Simulation summary

Compound & Space group & System & Method & Remark & Result & experiment \\
\hline
Ca2Bi & I4/mmm & - & PW91 & doubtful: it includes the strain energy of another functional's geometry & formation energy -0.79 eV per atom & - \\
orthorhombic Ga$_{3}$AsSb$_{2}$ (100) surface & Imm2 & 4.2 Å thin film & WC & doubtful: it includes the strain energy of another functional's geometry & surface energy 0.49 J/m² & - \\
Al3N2P & P3m1 & neutral Li interstitial, 24-atom cell & revPBE & - & DOS near E$_{F}$ (about ±0.4 eV) 0.125 states/eV per atom & - \\
half-Heusler ZrCoSb & - & neutral Co$_\text{Sb}$, 24-atom host supercell, chemical potentials taken from the elemental phases & SevenNet-0 (machine-learned potential) & - & E$_{f}$ 1.97 eV & - \\
rhombohedral WSTe & R3m & - & PBE+D3(BJ) & - & lattice parameter along the a axis 3.325 Å; lattice parameter c 19.13 Å; density ρ 9.344 g/cm³; mean NN distance 2.523 Å; mean interlayer spacing ⟨d⟩ 6.377 Å & - \\
orthorhombic ordered In$_{0.5}$Ga$_{0.5}$P (100) surface & Pmn2$_{1}$ & 6.1 Å thin film & PBEsol+D3(BJ) & - & electron affinity χ 4.42 eV & - \\
monoclinic intermetallic Pt$_{2}$Ni$_{3}$Cu & P2/m & - & DFT (LDA) & - & minimum atomic pair distance r$_{min}$ 2.508 Å & - \\
BaSrHfTiO6 & F-43m & - & DFT-PBE & - & volume per atom 13.6 Å3/atom & - \\
Pt2Si & I4/mmm & (100) surface, 9.8 Å film & DFT-PBEsol & doubtful & DOS near E$_{F}$ (about ±0.2 eV) 0.424 states/eV per atom & - \\
tetragonal intermetallic Ag$_{2}$Cu$_{2}$Al & I4mm & neutral V$_\text{Cu}$ (8-fold site), 25-atom host supercell, chemical potentials taken from the elemental phases & DFT (LDA) & doubtful: it includes the strain energy of another functional's geometry & E$_{f}$ 0.67 eV & - \\
wurtzite GaSb & P63mc & (11-20) surface, 6.5 Å film & revPBE+D3(BJ) & - & valence band maximum below the vacuum level 4.83 eV & GaSb (F-43m): ionisation energy = 4.8 eV (photoemission threshold) \\
intermetallic AlCu & - & slab model of the (110) surface, ~14 Å thick, outermost Al replaced by Ga & DFT (LDA) & - & workfunction 4.78 eV & - \\
Ni4GeSi3 & R3 & Pb substituting for Ge, 1 in 4 & DFT-PBEsol & - & lattice parameter along the a axis 6.401 Å; lattice parameter c 8.046 Å; ⟨d$_{NN}$⟩ (dopant site, 7-fold coordination) 2.621 Å; relative variation of the volume per atom 3.181 % & - \\
stishovite (SiO2) & P42/mnm & - & optB88-vdW & - & volume per atom 8.1 Å3/atom & volume = 7.75 Å³/atom (diffraction) \\
tetragonal titanium nickel silicide (TiNiSi) & P4/nmm & (001) slab, 18.6 Å thin film & revPBE & doubtful: it includes the strain energy of another functional's geometry & surface energy 1.70 J/m² & - \\
delta-Pd$_{2}$Al$_{3}$ & P$\bar{3}$m1 & neutral B$_\text{i}$, 30-atom host supercell, Al-rich regime & TPSS & doubtful: it includes the strain energy of another functional's geometry & E$_{f}$ 2.30 eV & - \\
MoCoSi & F-43m & (110) surface, 5.9 Å film & DFT-PBE & - & surface energy 1.99 J/m² & - \\
GeSi2N4 & Cc & neutral Ge-on-Si antisite (site 2 of 2), 28-atom cell & DFT-PBEsol & - & average outward movement of the atoms coordinating the defect site 0.094 Å; maximum host-atom displacement 0.099 Å & - \\
rhombohedral CuCrSe$_{2}$ (copper chromium diselenide) & R3m & (11$\bar{2}$0) slab, 7.4 Å thin film & vdW-DF2 & - & DOS near E$_{F}$ (about ±0.2 eV) 0.241 states/eV per atom; near-E$_{F}$ spin polarization 100 %; maximum local spin moment 3.172 μ_B & - \\
HfZrH4 & Imma & neutral H vacancy (next to 6 H, 3 Hf and 1 Zr), 24-atom cell, from the pure elements & SevenNet-0 (machine-learned potential) & - & E$_{f}$ 0.76 eV & - \\
ScSb (scandium antimonide) & - & slab model of the (001) surface, ~12 Å thick & PW91 & - & workfunction 4.34 eV & - \\
cubic ordered Mg$_{0.75}$Zn$_{0.25}$O & Pm$\bar{3}$m & neutral V$_\text{Mg}$, 32-atom host supercell, chemical potentials taken from the elemental phases & DFT-r2SCAN & doubtful: it includes the strain energy of another functional's geometry & E$_{f}$ 8.18 eV & - \\
rhombohedral titanium niobium carbide (TiNbC$_{2}$) & R$\bar{3}$m & - & PET-MAD-S 1.6 (machine-learned potential) & - & formation energy -0.90 eV per atom & - \\
orthorhombic Zn$_{5}$S$_{2}$Se$_{2}$Te (100) surface & Imm2 & 8.0 Å thin film & DFT-r2SCAN & - & mean NN distance 2.365 Å; film thickness t from the outermost nuclear positions 7.087 Å; minimum atomic pair distance r$_{min}$ 2.277 Å & - \\